Q: What does AM05 give for Rb2MgO2 in Ibam?
A: The volume is 19.2 Å³ per atom.

Task: estimate the DFT (r2SCAN) result for rammelsbergite (NiAs2) in Pnnm.
Answer: volume 16.2 Å³ per atom
In experiments on NiAs2 (Pnnm), the volume is 16.29 Å³/atom (diffraction).

Q: What does DFT (LDA) give for Ta3Al in Cmcm?
A: The volume is 16.7 Å³ per atom.

Q: What does DFT (r2SCAN) give for Sr2HfPtO6 in C2/m ((001)-plane biaxial strain: +3%, cell clamped out of plane)?
A: The energy relative to the unstrained cell is 27.07 meV/atom and the mean in-plane stress, positive in tension is 10.47 GPa.

Task: estimate the PET-OMat-S (machine-learned potential) result for La4Pd3PtBi4 in P-43m.
Answer: shear modulus (Hill average) 33.01 GPa, Young's modulus (Hill average) 85.92 GPa, elastic constant C11 125.7 GPa, elastic constant C12 45.25 GPa, elastic constant C44 28.91 GPa and Poisson's ratio (Hill average) 0.301

Q: What does DFT (r2SCAN) give for HfAgPtPd in Pmmm?
A: The volume is 16.8 Å³ per atom.

Q: What does PET-OMat-S (machine-learned potential) give for TaCuAg in P4/nmm?
A: The formation energy is 0.07 eV per atom.

Q: What does DFT-PBEsol give for Pt in Fm-3m?
A: The density of states within about 0.4 eV of the Fermi level is 1.511 states/eV per atom, the Drude plasma energy (mean over directions) is 8.881 eV and the resistivity times mean free path, ρλ (mean over directions) is 3.457 10⁻¹⁶ Ω m².
When Pt (Fm-3m) is measured, the plasma energy is 5.1 eV.

Q: What does rMS-RPBEl give for Ti4TaCo3 in P4/mmm (+1.6% axial strain in the [110] direction)?
A: The volume is 14.1 Å³ per atom.

Q: What does DFT-PBEsol give for PbCd2ZnSe4 in Pm (+1.2% (001) biaxial strain)?
A: The lowest optical phonon at the zone centre (negative if imaginary) is 19.11 cm⁻¹.

Task: estimate the DFT (LDA) result for CsRbH2I4 in I422.
Answer: elastic constant C13 9.62 GPa, elastic constant C33 14.44 GPa, elastic constant C44 3.88 GPa, Poisson's ratio (Hill average) 0.329, longitudinal speed of sound in a polycrystal 2.206 km/s and transverse speed of sound in a polycrystal 1.115 km/s

Q: What does PBEsol+SOC give for TiV2MoSe6 in R3 (remark: doubtful)?
A: The theoretical band gap is 0.00 eV.